Simulation summary

With PBEsol, we obtain for rhombohedral AgNiSbCl in R3m a theoretical band gap of 0.00 eV.
Calculations on FeNbS4 in P-6m2 (spins ferromagnetic) with r2SCAN+rVV10 yield a theoretical band gap of 0.00 eV.
Calculations on barium monoferrite (BaFe2S4) in I4/m (biaxially strained by +2.4% in the (001) plane, cell otherwise fixed) with PBE yield a theoretical band gap of 0.52 eV.
With LDA, we obtain for w-boron nitride in P63mc a theoretical band gap of 4.97 eV. In experiments on BN (phase not stated), the band gap is 6.4 eV (300 K, indirect).
Calculations on orthorhombic BaSrHf2O6 in Imm2 (same cell size and shape as BaSrTi2O6) with PBEsol yield a theoretical band gap of 4.05 eV.
Calculations on monoclinic Ni3Sn3In in Cm with PBEsol yield a theoretical band gap of 0.00 eV.
Calculations on GeBiGaTe4 in R3m (-2% biaxial strain in the (0001) plane) with rev-vdW-DF2 yield a theoretical band gap of 0.00 eV.
With GW (G₀W₀@PBE), we obtain for HfO2 in P42/nmc (-2% biaxial strain in the (001) plane) a theoretical band gap of 6.17 eV. In the lab, HfO2 (phase not stated) shows a band gap of 5.6 eV (approximate, gate dielectric).
Calculations on rhombohedral InGaAl2P4 in R3m (biaxially strained by -3% in the (0001) plane, cell otherwise fixed) with r2SCAN+D4 yield a theoretical band gap of 1.19 eV.
Calculations on K3NaCr2O8 in P-3m1 (-2% uniaxial strain along [0001]) with PBEsol yield a theoretical band gap of 2.90 eV.
Calculations on orthorhombic Pb2SSe in Amm2 with HSE03 yield a theoretical band gap of 1.25 eV. Experimentally, PbS0.5Se0.5 (alloy, Fm-3m) has a band gap of 0.33 eV (300 K).
Calculations on rock salt sodium fluoride with GW (G₀W₀@PBE) yield a theoretical band gap of 10.36 eV. In experiments on NaF (Fm-3m), the band gap is 11.5 eV.
With AM05, we obtain for rhombohedral nickel monoaluminide in R-3m (relaxed from C2/m) a theoretical band gap of 0.00 eV. Measurements on NiAl (CsCl structure, Pm-3m) find a band gap of 0 eV (metallic, no gap).
With PBEsol, we obtain for orthorhombic HfZrVN3 in Imm2 (ε_biax = +2% in the (001) plane) a theoretical band gap of 0.00 eV.
Calculations on a 2D sheet of tin(IV) sulfide (isotropic in-plane strain of +1%) with PBE yield a theoretical band gap of 1.60 eV.
Calculations on trigonal Ga3PAs2 in P3m1 with PBEsol+D3(BJ) yield a theoretical band gap of 0.97 eV.